DFT results

Hg<sub>5</sub>Cd<sub>2</sub>S<sub>4</sub>Se<sub>3</sub> in R3m, no. 160 by Stillinger-Weber (force field) -> V/N 26.3 A^3/atom
NbSn2S5Se in P3m1, -2.25% uniaxial strain along [11-20] by rev-vdW-DF2 -> V/N 21.8 A^3/atom
Zn<sub>3</sub>HgS<sub>4</sub> in P3m1, no. 156, (0001) in-plane biaxial strain of +1% by r²SCAN -> V/N 21.3 A^3/atom
CdSe in R-3m by PET-MAD-S 1.6+D3(BJ) (machine-learned potential) -> V/N 30.1 A^3/atom; vs measured: CdSe (P63mc): volume = 28.05 Å³/atom (diffraction)